monoclinic rubidium lithium fluoride RbLiF$_{2}$ (C2/c), +2% [100] uniaxial strain / PBE / m$_{e}$*: 0.54 m₀
orthorhombic hafnium titanium tantalum oxide HfTiTa$_{2}$O$_{8}$ (C222) / PBEsol / maximum site-projected spin moment: 0.683 μB
trigonal Zn$_{3}$SeTe$_{2}$ (P$\bar{3}$m1) / PBEsol / average volume per atom: 21.2 A^3/atom
α-cristobalite GeO$_{2}$ (P4$_{1}$2$_{1}$2), -1.2% biaxial strain parallel to (001) / PBEsol / average volume per atom: 14.6 A^3/atom [observed: unstrained GeO2 (P42/mnm): volume 9.26 Å³/atom (diffraction)]
Cu / PBE / average volume per atom: 11.9 A^3/atom [observed: volume 11.81 Å³/atom (diffraction)]
rhombohedral copper zirconium nitride CuZrN$_{2}$ (R$\bar{3}$m) / WC / calculated bandgap energy: 0.00 eV
cubic potassium rhenium sulfide KRe$_{2}$S$_{6}$ (Fd$\bar{3}$m) / r2SCAN+rVV10 / density of states within about 0.4 eV of the Fermi energy: 0.853 states/eV per atom
trigonal La$_{2}$O$_{2}$Se (P$\bar{3}$m1) / HSE06@PBE / calculated bandgap energy: 3.50 eV
cubic indium fluoride InF$_{3}$ (Fm$\bar{3}$m) / r2SCAN / formation energy from the elements: -2.30 eV per atom [observed: InF3 (R-3c): formation enthalpy -1189 kJ/mol]
BSb, free-standing 2D crystal, under an in-plane biaxial strain of +1% / HSE06@PBE / ionization potential (IP): 4.64 eV
TaTi3Si2Ge2 (Pmmm), +3% uniaxial strain along [010] / r2SCAN / average volume per atom: 15.8 A^3/atom
Sb7As (R3m) / PBE / average volume per atom: 31.0 A^3/atom
monoclinic Cu$_{3}$Zn$_{2}$Al$_{5}$ intermetallic (Cm), +2.4% [001] uniaxial strain / PBEsol / lattice constant a: 12.06 Å / unit-cell parameter b: 4.112 Å / c: 7.199 Å / crystal density: 5.185 g/cm^3 / avg. NN distance r$_{NN}$: 2.483 Å / shortest Zn–neighbor distance in the first coordination shell: 2.481 Å
hafnium zirconium titanium sulfide Hf$_{2}$ZrTiS$_{8}$, free-standing 2D crystal / PBEsol / hole effective mass (harmonic mean over directions): 0.222 m₀
Mo$_{2}$W$_{2}$S$_{7}$Se, free-standing 2D crystal, under an in-plane biaxial strain of +1% / HSE06 (remark: doubtful) / ionization potential (IP): 6.03 eV
monoclinic FeCoPtNi intermetallic (Pm), uniaxial strain ∥ [100]: -2.25%, transverse dimensions constant / PBEsol / density of states within about 0.4 eV of the Fermi energy: 1.080 states/eV per atom / degree of spin polarisation around E$_{F}$: -36.33 % / maximum site-projected spin moment: 2.729 μB
monoclinic LiPO$_{2}$H$_{2}$ (C2/m) / PBE+D3(BJ) / formation energy from the elements: -1.41 eV per atom
P$_{2}$Se$_{3}$, free-standing 2D crystal, +1% in-plane uniaxial strain perpendicular to the shortest lattice vector / PBEsol / resulting in-plane strain in the transverse direction: -0.935 %
titanium nitride TiN / PBEsol / density of states within about 0.2 eV of the Fermi energy: 0.401 states/eV per atom / Fermi-surface average of v$_{F}$: 7.362 10⁵ m/s / Hill shear modulus: 199.9 GPa / aggregate Young's modulus Y (VRH): 491.3 GPa / stiffness matrix element C11: 641.5 GPa / stiffness matrix element C12: 131.6 GPa [observed: shear modulus 176.2 GPa, Young's modulus 440 GPa, C11 625 GPa (cubic), C12 165 GPa (cubic)]
orthorhombic sodium tantalum niobium oxide Na$_{2}$TaNbO$_{6}$ (Pmm2), P = 9 GPa / WC / calculated bandgap energy: 2.02 eV
SnGeBi$_{4}$Te$_{8}$, free-standing 2D crystal / RPBE (remark: doubtful) / electron affinity χ: 4.89 eV
cubic rubidium molybdenum sulfide Rb$_{4}$MoS$_{4}$ (P$\bar{4}$3m) / PET-OMat-S (machine-learned potential) (remark: without LO-TO splitting) / maximum zone-center phonon frequency (no LO-TO splitting): 347 cm^-1
rhombohedral Ga$_{8}$P$_{7}$As (R3) / PBEsol (remark: doubtful: the gap is so narrow that the bands may be crossed or inverted) / calculated bandgap energy: 0.11 eV
WMo2Si6 (C222), +1.5% biaxial strain in the (010) plane, other dimensions held / PBEsol / E(ε) − E(0): 10.13 meV per atom / ⟨σ$_{∥}$⟩ (tension positive): 8.026 GPa